[LDA] Ag2CdGeTe4 (space group I-42m): cell volume per atom = 30.8 Å³/atom
[r2SCAN+D3(BJ)-ATM] Ti2CGe MAX phase (space group P63/mmc), +0.5% biaxial strain in the (10-10) plane: cell volume per atom = 13.2 Å³/atom
[PET-OMat-S (machine-learned potential)] ScZrRuPt (space group F-43m), -1% biaxial strain in the (001) plane: cell volume per atom = 17.7 Å³/atom
[r2SCAN] Pt2CuAl3 (space group P-3m1): cell volume per atom = 13.9 Å³/atom
[PBEsol] Zn3HgW2O8 (space group P1), +1.2% uniaxial strain along [001]: cell volume per atom = 13.9 Å³/atom
[r2SCAN+rVV10] zinc-blende HgTe, +2% uniaxial strain along [111]: cell volume per atom = 35.0 Å³/atom; vs experiment: unstrained HgTe (F-43m): volume = 33.50 Å³/atom (diffraction)
[N12] MgCd2O3 (space group P-3m1), +0.75% biaxial strain in the (0001) plane: cell volume per atom = 11.8 Å³/atom
[HSE06] Lu2InSn3O6 (space group C2/m): cell volume per atom = 16.4 Å³/atom
[PBEsol] Zr2VMoGa2 (space group P-4m2): cell volume per atom = 17.0 Å³/atom
[r2SCAN] In3Al2NAs4 (space group R3m): cell volume per atom = 23.3 Å³/atom
[r2SCAN+rVV10] CdZnTe2 (space group Pmm2): cell volume per atom = 31.2 Å³/atom
[B1WC] Na3IF2 (space group P-3m1): cell volume per atom = 18.6 Å³/atom